- Nd2GaGe2 (Cmcm, No. 63): r2SCAN meta-GGA volume 23.6 Å³ per atom
- WO3 (tungsten trioxide) (P21/c, No. 14): r2SCAN+D4 volume 13.0 Å³ per atom [expt.: WO3 (P4/nmm): volume 13.83 Å³/atom (diffraction)]